Computed values

* FeLiP (space group P4/nmm, no. 129), -1.5% uniaxial deformation along [001]: LDA (VWN) density of states within about 0.2 eV of the Fermi level 0.504 states/eV per atom
* Sc3Y2N5 (space group R-3m, no. 166): SevenNet-l3i5 (machine-learned potential) lowest optical phonon at the zone centre (negative if imaginary) 94.95 cm⁻¹
* ZnHgS2 (space group P3m1, no. 156): GGA-PBEsol (remark: without LO-TO splitting) top optical phonon 326 cm⁻¹
* HfSn3O8 (space group I-42m), at 2.5 GPa: r²SCAN change in volume -1.361 %
* cubic perovskite PbCsI3: GW (G0W0@PBE) calculated smallest direct gap 2.160 eV
* TiHfGe2Si2 (space group F222, no. 22), biaxially strained by -1.2% in the (001) plane: GGA-PBE lattice constant a 4.984 Å, lattice constant b 8.524 Å, lattice constant c 8.959 Å, density 7.467 g/cm³, mean distance to the nearest neighbour 2.648 Å, shortest distance from Hf to its first shell of neighbours 2.674 Å
* Zr3STe5 (space group P3m1, no. 156), biaxially strained by -1% in the (0001) plane: PBE+D3(BJ) volume 27.0 Å³ per atom
* In4AlP3As2 (space group R3m), -0.8% biaxial strain in the (0001) plane: GGA-PBE (remark: doubtful: the gap is so narrow that the bands may be inverted) hole mass (harmonic mean over directions) 0.093 m_e
* NiRu11 (space group P-6m2, no. 187): PET-OMat-S (machine-learned potential) lowest optical phonon at the zone centre (negative if imaginary) 41.69 cm⁻¹
* SnPbSTe (space group R3m, no. 160), pressure: 0.5 GPa: PET-OMAD-S (machine-learned potential) volume 28.0 Å³ per atom
* hexagonal close-packed Zr: GGA-PBEsol density 6.736 g/cm³, mean distance to the nearest neighbour 3.152 Å, lattice constant a 3.185 Å, lattice constant c 5.119 Å, mean distance from the Zr site to its 12 nearest neighbours 3.168 Å [experiment: density = 6.49 g/cm³ (hexagonal), a = 3.232, c = 5.147 Å]
* TiNbAl6 (space group C2/m): MS2 density of states within about 0.2 eV of the Fermi level 0.316 states/eV per atom
* γ-Ca2SiO4 (space group Pnma, no. 62): MACE-MPA-0 (machine-learned potential) energy of formation -3.23 eV per atom [experiment: formation enthalpy = -539 kcal/mol (γ, single crystal, 298 K)]
* CdSnO3 (space group R32): SevenNet-l3i5 (machine-learned potential) lowest optical phonon at the zone centre (negative if imaginary) 69.46 cm⁻¹
* SnTiSe4 (space group Imma, no. 74): r²SCAN volume 25.3 Å³ per atom
* RuSrO3 (space group Cmcm, no. 63): DFT-LDA (remark: doubtful: the k-mesh, or the interpolation on it, may be too coarse) density of states at the Fermi level 0.448 states/eV per atom
* Sn2OH2 (space group C2/m, no. 12), biaxially strained by +1.5% in the (010) plane: rev-vdW-DF2 mean electron mass 0.70 electron masses
* HfSi3C4 (space group P3m1, no. 156): GGA-PBEsol hole mass (harmonic mean over directions) 2.259 m_e
* K2Si2O5 (space group I41/a, no. 88): MACE-MPA-0 (machine-learned potential) volume 16.8 Å³ per atom [experiment: K2Si2O5 (Cc): volume = 15.15 Å³/atom (150 K, diffraction)]
* YLaO3 (space group P-3m1, no. 164): GGA-PBE lattice constant a 3.819 Å, lattice constant c 12.04 Å, density 6.023 g/cm³, mean distance to the nearest neighbour 2.367 Å, shortest distance from La to its first shell of neighbours 2.321 Å, longest distance from La to its first shell of neighbours 2.716 Å
* Cu2Zn (space group I4/mmm, no. 139): PET-MAD-S 1.6 (machine-learned potential) volume 12.1 Å³ per atom
* beta-K2CO3 (space group C2/c), +1.5% uniaxial strain along [010], other dimensions held: GGA-PBE mean electron mass 0.60 electron masses
* PtHoSb (space group F-43m, no. 216): GGA-PBEsol lowest optical phonon at the zone centre (negative if imaginary) 122.1 cm⁻¹
* V2TiNbSi4 (space group Pmmm, no. 47), biaxially strained by +1% in the (010) plane: GGA-PBEsol longest distance from Nb to its first shell of neighbours 2.899 Å, strain normal to the (010) plane -1.181 %
* AlScO3 (space group R3c, no. 161), (0001) biaxial strain, ε_∥ = +3%, ε_⊥ = 0: rigid-ion Morse (force field) energy relative to the unstrained cell 29.67 meV/atom, mean in-plane stress, positive in tension 14.59 GPa
* Cu6PAs (space group P4/mmm): PET-OMAD-S (machine-learned potential) energy of formation 0.02 eV per atom
* Cs3BrI2 (space group P4/mmm, no. 123), (001) biaxial strain, ε_∥ = +1.5%, ε_⊥ = 0: GGA-PBEsol calculated smallest direct gap 3.812 eV
* NbRuPb2O6 (space group P4/mbm, no. 127): GGA-PBE density 8.870 g/cm³, mean distance to the nearest neighbour 2.107 Å, lattice constant a 5.714 Å, lattice constant c 8.078 Å
* BaSrHf2O6 (space group P4/mmm): r²SCAN+rVV10 (remark: doubtful: it includes the strain energy of another functional's geometry) energy of formation -3.80 eV per atom
* Si2CGe (space group I-42d, no. 122), biaxially strained by +1% in the (001) plane: GLLB-SC mean electron mass 0.26 electron masses
* Hf3S4Se2 (space group P-3m1, no. 164), ordered P-3m1 structure with 17% unlike-atom pairs: PBE+D3(BJ) energy relative to the P-3m1 order with 33% unlike pairs 3.401 meV/atom
* InAlO2 (space group R-3m): GGA-PBEsol energy of formation -2.07 eV per atom